According to r²SCAN+U, VTi6O12 (P1) has a heat of formation of -3.1 eV atom⁻¹.
According to r²SCAN+rVV10, Be2Sm2GeO7 (P-42_1m) has an atomic volume of 11 Å3/atom. In experiments on Be2Sm2GeO7 (P-421m), the volume is 11.47 Å³/atom (diffraction).
At the DFT (r2SCAN) level, half-Heusler BiRhZr shows an atomic volume of 22 Å3/atom.
At the DFT (r2SCAN) level, PdBaSi (P2_13) shows a line resistivity at 8 nm linewidth and 300 K (square cross-section, r2SCAN with any spin-orbit coupling correction) of 88.4 μΩ-cm, an electron Drude lifetime τ_D at T = 300 K from r2SCAN, with spin–orbit correction if any of 25.1 fs, a phonon contribution to the resistivity at 77 K from Ziman's formula with the r2SCAN functional and any spin-orbit coupling (SOC) correction of 6.05 μΩ-cm, a r²SCAN intraband plasma frequency with spin-orbit coupling correction, if any of 2.24 eV, a d ln ρ_e-ph/dT at T = 300 K (r2SCAN, SOC-corrected where applicable) of 0.370 % per K and a maximum-to-minimum directional resistivity ratio from r2SCAN with any spin-orbit coupling correction of 1.00.
At the hybrid DFT (HSE06) level, YGd3O6 (R-3) (remark: without scattering by spins) shows a lattice thermal conductivity along the a axis at 300 K from the Boltzmann transport equation with HSE06 of 9.86 W/m-K, a κ_L along b at 300 K (BTE, HSE06) of 9.86 W/m-K, a lattice thermal conductivity along the c axis at 300 K (BTE, HSE06) of 9.02 W/m-K, an orientation-averaged phonon thermal conductivity at 300 K excluding phonon-isotope scattering (BTE with the HSE06 hybrid functional) of 9.63 W/m-K and a maximum directional lattice thermal conductivity κ_lat at T = 300 K (BTE with HSE06 force constants) of 9.86 W/m-K.
At the DFT (PBEsol) level, Hg2Cd (I4/mmm) (compare: elements) shows a V_PBEsol of 22.36 Å3/atom and a PBEsol formation energy of -0.015 eV atom⁻¹.
According to r²SCAN+U, alpha-Ni2P2O7 (P21/c) has an elastic shear modulus of 67 GPa and a Young's modulus E of 172 GPa.
According to r²SCAN+rVV10, the (010) surface of In2Te3 (indium(III) telluride) (Cc) has an E_vac − E_VBM of 5.2 eV.
At the the Bethe-Salpeter equation for an X-ray absorption spectrum (on r²SCAN's bands) level, monoclinic lanthanum vanadate (element: O) (remark: at one of O's 4 sites) shows a Bethe–Salpeter O 1s photoabsorption cross section at the lowest-energy peak of 1.94 Mb.
At the DFT (r2SCAN) level, Hf5Rb4O12 (P-3m1) shows a bulk elastic modulus of 144 GPa.
According to hybrid DFT (HSE06), HfTi2N4 (Cmcm) has a computed electronic band gap of 0.0 eV.
According to DFT (r2SCAN), Sc3BiS6 (P2_1/m) has a maximum directional lattice thermal conductivity at 300 K from the Boltzmann transport equation with r2SCAN of 2.43 W/m-K.
According to DFT (PBEsol), Sn2Ru (I4/mcm) has a bulk elastic modulus of 137 GPa.
At the hybrid DFT (HSE06) level, CoCrSi (Pnma) shows a computed minimum direct energy gap of 0.90 eV.
According to DFT (r2SCAN), TiOF2 (P4/mmm) has a bulk elastic modulus of 145 GPa.
At the r²SCAN+rVV10 level, Ni5Hf (F-43m) shows a heat of formation of -0.3 eV atom⁻¹.
According to r²SCAN+rVV10, Ba3Na2 (I4/mmm) has a computed electronic band gap of 0.0 eV.
At the DFT (r2SCAN) level, CuHf5Sb3 (P6_3/mcm) shows a computed electronic band gap of 0.0 eV.
At the DFT (r2SCAN) level, Zn4Cu2Li3 (P-3m1) shows a line resistivity at 8 nm linewidth and 300 K (square cross-section, r2SCAN with any spin-orbit coupling correction) of 14.5 μΩ-cm, an electron mean free time in the Drude model at 300 K of 11.5 fs, a phonon contribution to the resistivity at 77 K from Ziman's formula with the r2SCAN functional and any spin-orbit coupling (SOC) correction of 1.16 μΩ-cm, a ħω_p (r²SCAN) of 7.72 eV, a d ln ρ_e-ph/dT at T = 300 K (r2SCAN, SOC-corrected where applicable) of 0.370 % per K and a maximum-to-minimum directional resistivity ratio from r2SCAN with any spin-orbit coupling correction of 1.55.
At the hybrid DFT (HSE06) level, In2GeS4 (C2/m) shows a valence band complexity factor N_v*K* from HSE06 of 4.9, a hole mass m_h along the lowest-mass direction with the HSE06 hybrid functional of 0.29 m₀, a maximum effective mass of holes over all directions with the HSE06 hybrid functional of 2.63 m₀, a min[E_VB1(k) − E_VB2(k)] for the top two valence bands near the VBM (HSE06) of 1.17 eV, an assured p-type complexity factor at the HSE06 level of 1.9 and an assured DOS mass m_d* for holes from HSE06 of 0.73 m₀.
According to r²SCAN+rVV10, GaGe2Bi (I-42d) has a minimum Grüneisen parameter of zone-center modes above 50 cm⁻¹ of -0.26, a mode Grüneisen parameter γ_i for the highest zone-centre optical mode of 1.63, a pressure coefficient of the highest-frequency Raman mode of 7.94 cm⁻¹ per GPa, a dω/dP of the highest-frequency Γ-point mode of 7.94 cm⁻¹ per GPa, an ω_max(Γ) without LO-TO splitting of 268 cm-1 and a bulk modulus B under hydrostatic conditions of 55 GPa.
At the DD-RSH-CAM with spin-orbit coupling level, CdZn2Se3 (Cc) shows a computed DD-RSH-CAM direct–fundamental gap difference E_g,dir − E_g of 0.00 eV.
According to harmonic phonons in HSE06 (as a correction to r²SCAN's), antifluorite magnesium germanide (Fm-3m) has a HSE06 mean phonon frequency ⟨ω⟩ of 194 cm-1, a ZPE (HSE06) of 36.0 meV per atom, a HSE06 frequency of the lowest cell-doubling zone-boundary mode (imaginary modes shown as negative) of 89 cm-1, a highest phonon wavenumber from the HSE06 hybrid functional of 340 cm-1, a 1D u_rms (Ge, 0 K, HSE06) of 0.0423 Å and an average Ge force constant calculated with the HSE06 hybrid functional of 109 N/m.
At the the Boltzmann equation for a metal (on r²SCAN's electron-phonon coupling, with PBEsol's spin-orbit correction) level, LaPt2B2C (I4/mmm) shows an electron MFP at 300 K (r²SCAN, incl. SOC correction if any) of 4.8 nm, an intrinsic (phonon-limited) resistivity ρ at 300 K of 39.33 μΩ-cm, a line resistivity at 8 nm linewidth and 300 K (square cross-section, r2SCAN with any spin-orbit coupling correction) of 53.2 μΩ-cm, an electron Drude lifetime τ_D at T = 300 K from r2SCAN, with spin–orbit correction if any of 6.6 fs, a maximum-to-minimum directional resistivity ratio from r2SCAN with any spin-orbit coupling correction of 1.36 and a ρ_ph(300 K) along the best-conducting direction (r2SCAN, SOC-corrected where applicable) of 35.88 μΩ-cm.